DFT results

We ran DFT (LDA) on LaAlSi (space group P-6m2, no. 187) and found that its volume is 22 Å³ per atom. When AuSnSb2 (space group Cmmm, no. 65) (at 2 GPa) is calculated with rev-vdW-DF2, the Fermi velocity averaged over the Fermi surface is 9.168 10⁵ m/s. When MgZn2STeSe (space group C2, no. 5) is calculated with PBEsol+D3 (remark: doubtful: it includes the strain energy of another functional's geometry), the enthalpy of formation is -0.8 eV per atom. We ran BLYP on MgIn2Te4 (space group P-42m) (remark: without LO-TO splitting) and found that its highest optical phonon frequency at Γ is 230 cm-1. When ordered AlAs0.8Sb0.2 (space group I-4, no. 82) is calculated with PET-OMat-S (machine-learned potential), the elastic stiffness constant C44 is 48.13 GPa, the ν_H is 0.253, the empirically predicted hardness H_V is 5.628 GPa, the speed of sound (longitudinal, polycrystalline) is 5.496 km s⁻¹, the shear sound speed (polycrystalline) is 3.161 km s⁻¹ and the Debye temperature derived from elastic moduli is 358.6 K. When KCu2BiCl6 (space group R-3) is calculated with DFT-PBEsol, the elastic stiffness constant C44 is 4.54 GPa, the ν_H is 0.381, the speed of sound (longitudinal, polycrystalline) is 2.532 km s⁻¹, the shear sound speed (polycrystalline) is 1.112 km s⁻¹ and the Debye temperature derived from elastic moduli is 122.2 K. We ran LDA+U on manganese monoxide (space group Cmc21, no. 36) and found that its volume is 13 Å³ per atom. Experimentally, MnO (Fm-3m) has a volume of 10.98 Å³/atom (diffraction). When cubic perovskite cesium magnesium trichloride (space group Pm-3m, no. 221) is calculated with SevenNet-0 (machine-learned potential), the bulk modulus is 30 GPa.